Task: estimate the DFT (r2SCAN) result for CuCr<sub>2</sub>Te<sub>4</sub> (copper chromium telluride) (Fd-3m).
Answer: bulk modulus 61 GPa

Task: estimate the DFT (r2SCAN) result for TiMoAs<sub>2</sub> (titanium molybdenum arsenide) (P2<sub>1</sub>/m).
Answer: bulk modulus 144 GPa

Task: estimate the DFT (r2SCAN) result for Y3Ge5 (Fdd2).
Answer: bulk modulus 78 GPa

Q: What does DFT (r2SCAN) give for BiTiNbO<sub>6</sub> (bismuth titanium niobium oxide) (P1)?
A: The bulk modulus is 118 GPa.

Task: estimate the r²SCAN+rVV10 result for ordered Mg<sub>0.75</sub>Zn<sub>0.25</sub>Se (P-43m).
Answer: bulk modulus 54 GPa

Task: estimate the DFT (r2SCAN) result for intermetallic ScCuCd<sub>2</sub> (I4/mmm).
Answer: bulk modulus 78 GPa

Q: What does DFT (r2SCAN) give for Sr<sub>4</sub>Cu<sub>2</sub>O<sub>7</sub> (strontium copper oxide) (P2<sub>1</sub>/c)?
A: The bulk modulus is 106 GPa.

Q: What does DFT (PBEsol) give for YHf<sub>3</sub>N<sub>4</sub> (yttrium hafnium nitride) (R-3m)?
A: The bulk modulus is 253 GPa.

Task: estimate the DFT (r2SCAN) result for Cu<sub>2</sub>MgS<sub>3</sub>SiTe (Cm).
Answer: bulk modulus 70 GPa

Q: What does r²SCAN+rVV10 give for BBe<sub>2</sub>F<sub>2</sub>KO<sub>3</sub> (R32)?
A: The bulk modulus is 55 GPa.
In the lab, BBe2F2KO3 (R32) shows a bulk modulus of 32 GPa (synchrotron powder XRD to 9.7 GPa).

Q: What does r²SCAN+U+rVV10 give for MnWO4 (P2/c)?
A: The bulk modulus is 145 GPa.
As measured, it has a bulk modulus of 131 GPa (single crystal, high-pressure single-crystal diffraction of Macavei and Schulz).

Task: estimate the DFT (r2SCAN) result for Ag3AuTe2 (I4132).
Answer: bulk modulus 46 GPa
Experiment gives Ag3AuTe2 (I4132) a bulk modulus of 52 GPa (cubic petzite, powder, high-pressure XRD).

Task: estimate the r²SCAN+U+rVV10 result for ZnMnCl4 (R-3m).
Answer: bulk modulus 26 GPa

Task: estimate the r²SCAN+rVV10 result for B<sub>3</sub>H<sub>8</sub>Na (Pmn2<sub>1</sub>).
Answer: bulk modulus 19 GPa

Q: What does r²SCAN+rVV10 give for CsSmGeSe4 (P212121)?
A: The bulk modulus is 23 GPa.

Q: What does r²SCAN+rVV10 give for Zn3In2Te6 (C2)?
A: The bulk modulus is 38 GPa.